compound  symmetry  method  result  measured
InGeSb  Pbcn  r2SCAN+rVV10  atomic volume 30.3 Å³/atom  -
LiCl  I-43d  r2SCAN+rVV10  E_form -2.05 eV/atom  LiCl (Fm-3m): formation enthalpy -408.5 kJ/mol (compiled standard enthalpy)
Cs2UO4  I4/mmm  HSE06  E_form -2.75 eV/atom  formation enthalpy -2.856 eV/atom (298 K)
BaInAlSi  Pmc21  r²SCAN  D_calc 4.66 g/cm^3; ΔE vs. competing phases 37 meV per atom; cohesive energy of the solid 3.61 eV/atom; density of states at the Fermi energy 0.06 per eV per atom  -